ordered Mg0.8Cd0.2Te (I-4) was studied in HSEsol, where its clamped-ion dielectric permittivity ε(∞) equals 5.39, its frequency of the softest optical mode at the Brillouin-zone center equals 52 1/cm and its top of the phonon spectrum at Γ with the LO–TO correction applied equals 287 1/cm.
SrSiO3 (P-1) was studied in r2SCAN, where its clamped-ion dielectric permittivity ε(∞) equals 2.73, its wavenumber of the softest optical phonon equals 56 1/cm, its top of the phonon spectrum at Γ with the LO–TO correction applied equals 1085 1/cm and its polar coupling factor 1/ε(∞) − 1/ε(0) equals 0.241.
Within r2SCAN0, Ca3V2O8 (Cmce) is found to have a clamped-ion dielectric permittivity ε(∞) of 3.18, a frequency of the softest optical mode at the Brillouin-zone center of 97 1/cm and a top of the phonon spectrum at Γ with the LO–TO correction applied of 966 1/cm.
When CdS (F-43m) is measured, the electronic permittivity is 5.27 (zincblende). zinc-blende CdS was studied in r2SCAN, where its clamped-ion dielectric permittivity ε(∞) equals 5.49, its frequency of the softest optical mode at the Brillouin-zone center equals 229 1/cm and its top of the phonon spectrum at Γ with the LO–TO correction applied equals 294 1/cm.
HfB2O5 (P21/c) was studied in r2SCANh, where its clamped-ion dielectric permittivity ε(∞) equals 3.66, its frequency of the softest optical mode at the Brillouin-zone center equals 115 1/cm and its top of the phonon spectrum at Γ with the LO–TO correction applied equals 1333 1/cm.
Within PBE0, stillwellite-type BaBPO5 is found to have a clamped-ion dielectric permittivity ε(∞) of 2.69, a frequency of the softest optical mode at the Brillouin-zone center of 84 1/cm and a top of the phonon spectrum at Γ with the LO–TO correction applied of 1266 1/cm.
Ba4Nb2WO12 (R-3m) was studied in r2SCANh, where its clamped-ion dielectric permittivity ε(∞) equals 4.33, its frequency of the softest optical mode at the Brillouin-zone center equals 75 1/cm and its top of the phonon spectrum at Γ with the LO–TO correction applied equals 875 1/cm.
PbAl2O4 (Ama2) was studied in HSE06, where its clamped-ion dielectric permittivity ε(∞) equals 3.31, its frequency of the softest optical mode at the Brillouin-zone center equals 48 1/cm and its top of the phonon spectrum at Γ with the LO–TO correction applied equals 953 1/cm.
LiTa3O8 (P21/c) was studied in HSE06, where its clamped-ion dielectric permittivity ε(∞) equals 4.38, its frequency of the softest optical mode at the Brillouin-zone center equals 49 1/cm and its top of the phonon spectrum at Γ with the LO–TO correction applied equals 943 1/cm.
Within r2SCAN, SrP (P-62m) is found to have a clamped-ion dielectric permittivity ε(∞) of 6.64, a frequency of the softest optical mode at the Brillouin-zone center of 105 1/cm and a top of the phonon spectrum at Γ with the LO–TO correction applied of 425 1/cm.
Within HSEsol, Cs2AgNbS4 (Fddd) is found to have a clamped-ion dielectric permittivity ε(∞) of 3.81, a frequency of the softest optical mode at the Brillouin-zone center of 10 1/cm and a top of the phonon spectrum at Γ with the LO–TO correction applied of 455 1/cm.
In the lab, Sr4Ti3O10 (I4/mmm) shows an electronic permittivity of 4.7 (powder, infrared reflectivity fit). Within r2SCAN, Sr4Ti3O10 (I4/mmm) is found to have a clamped-ion dielectric permittivity ε(∞) of 5.09.
Within HSE06, CaNbO4 (P21/c) is found to have a clamped-ion dielectric permittivity ε(∞) of 4.03, a frequency of the softest optical mode at the Brillouin-zone center of 64 1/cm and a top of the phonon spectrum at Γ with the LO–TO correction applied of 956 1/cm.
Experimentally, LiTaO3 (R3c) has an electronic permittivity of 4.497 (single crystal, in the basal plane, 300 K, polarized infrared reflectivity). LiNbO3-type LiTaO3 was studied in PBE0, where its clamped-ion dielectric permittivity ε(∞) equals 4.29, its frequency of the softest optical mode at the Brillouin-zone center equals 145 1/cm and its top of the phonon spectrum at Γ with the LO–TO correction applied equals 935 1/cm.
Within r2SCANh, CuHg2BS4 (I-42m) is found to have a clamped-ion dielectric permittivity ε(∞) of 7.96, a frequency of the softest optical mode at the Brillouin-zone center of 37 1/cm and a top of the phonon spectrum at Γ with the LO–TO correction applied of 604 1/cm.
Within PBEsol+U, Magnéli phase V4O7 is found to have a clamped-ion dielectric permittivity ε(∞) of 12.34, a frequency of the softest optical mode at the Brillouin-zone center of 158 1/cm, a top of the phonon spectrum at Γ with the LO–TO correction applied of 724 1/cm, a largest principal refractive index of 4.00 and a mean infrared-active phonon frequency of 288 1/cm.